rutile titanium dioxide, strained +1.8% in shear between [110] and [001] | PBEsol (remark: doubtful) | minimum optical phonon frequency ω_min at the Γ point (imaginary modes negative): 79.77 cm^-1
Cu3In2AlO6 (C2/m), uniaxial strain ε = +4.5% along [001] | PBE | V/N: 12.9 A^3/atom
ordered Mg0.5Cd0.5Te (P3m1) | r2SCAN (remark: without LO-TO splitting) | maximum zone-center phonon frequency (no LO-TO splitting): 246 cm^-1
Ag2Cu2Al (R3m), (0001) biaxial strain, ε = +0.8% | r2SCAN | computed energy gap: 0.00 eV
ordered Ge0.375Si0.625 (Cm), uniaxial strain ε = +0.75% along [100] | Tersoff (force field) | minimum optical phonon frequency ω_min at the Γ point (imaginary modes negative): 136.1 cm^-1
ordered In0.5Ga0.5S (R3m) | r2SCAN+D3(BJ) | computed energy gap: 1.48 eV
aluminum niobate (P-4m2) | PBEsol | computed energy gap: 2.23 eV
Ga3Al3AsP5 (P1), at 2 GPa | LDA | me*: 0.39 m₀
4H-SiC (P63mc) | PW91 | V/N: 10.5 A^3/atom; vs observed: SiC (R3m): volume 10.33 Å³/atom (diffraction)
anti-NiAs-type niobium nitride | PBEsol | electronic DOS in a window of about ±0.2 eV centered on the Fermi energy: 0.208 states/eV per atom | average Fermi velocity: 4.580 10⁵ m/s
CsPbBr2I (Amm2) | r2SCAN | density: 4.649 g/cm³ | average distance from each atom to its closest neighbor: 3.249 Å | cell parameter a: 6.345 Å | lattice parameter b: 8.406 Å | c lattice constant: 8.396 Å | mean distance between the lead site and the 2 closest atoms: 2.970 Å
RuPd (P4/mmm) | PBEsol | V/N: 13.9 A^3/atom
ordered Cd0.5Zn0.5O (P-4m2) | LAK | computed energy gap: 0.55 eV
BaSrTi2O6 (Pm), -0.8% biaxial strain in the (100) plane | PBEsol | V/N: 12.3 A^3/atom
B20 RuGe (P213), at 4 gigapascals | BLYP | V/N: 15.4 A^3/atom
HfVO4 (Pc) | r2SCAN | shortest O–neighbor distance in the first coordination shell: 1.808 Å | maximum first-shell bond length around oxygen: 2.289 Å